DFT results

| formula | symmetry | method | computed electronic band gap [eV] | observed |
|---|---|---|---|---|
| monoclinic Li2MgSnSe4 | P2/m | HSE06 hybrid DFT | 0.50 | Li2MgSnSe4 (orthorhombic diamond-like, Pmn21): band gap = 2.62 eV (powder, 300 K, UV-vis-NIR diffuse reflectance) |
| TlScTe2 | R-3m | HSE06 hybrid DFT | 0.53 | - |
| monoclinic GdY17FeGa5O36 | Cm | HSE06 hybrid DFT | 4.60 | - |
| tetragonal MgAl6As4Se4 | I-42m | r2SCAN+rVV10 | 2.15 | - |
| orthorhombic Na3PtAg2Sn3 | Cmc21 | r2SCAN meta-GGA | 0.00 | - |
| hexagonal Ba2BiAlO6 | P63mc | HSE06 hybrid DFT | 1.91 | - |
| monoclinic Mg3Cd4Zn8SnSe16 | Pm | HSEsol | 1.03 | - |
| cubic Mg6SnO8 | Fm-3m | HSE06 hybrid DFT | 5.61 | - |
| BePtBr6 | P1 | HSE06 hybrid DFT | 2.19 | - |
| tetragonal Na2CdGeO4 | I-42m | r2SCAN meta-GGA | 2.40 | - |
| monoclinic Ti3O3N2 | C2/m | HSE06 hybrid DFT | 2.99 | - |
| orthorhombic In4Al4SbAs7 | P2221 | r2SCAN+rVV10 | 1.03 | - |
| hexagonal PbH6C2P2O6 | P63 | HSE06 hybrid DFT | 4.44 | - |
| tetragonal Cs2GaAlTe4 | I-42m | HSE06 hybrid DFT | 2.09 | - |
| rhombohedral RbSiH2F3 | R3m | r2SCAN+rVV10 | 6.81 | - |
| orthorhombic RhPdAl2 | Pmma | r2SCAN meta-GGA | 0.00 | - |
| orthorhombic Al8CON6 | Pmn21 | HSE06 hybrid DFT | 4.95 | - |
| AgAu2Sc2InO6 | C2/m | HSEsol | 2.20 | - |
| monoclinic Cs3Li2SiAs3 | C2/m | HSE06 hybrid DFT | 1.87 | - |
| rhombohedral Ga2HfSe4 | R3m | HSE06 hybrid DFT | 1.12 | - |
| rhombohedral SrCaBiTaO6 | R3 | HSE06 hybrid DFT | 4.68 | - |
| rhombohedral InAl4Sb4As | R3m | HSE06 hybrid DFT | 1.14 | - |
| monoclinic Sn5O6 | P21/c | HSE06 hybrid DFT | 2.13 | - |
| monoclinic Sr2(AsO4)Cl | P21/c | HSE06 hybrid DFT | 5.74 | - |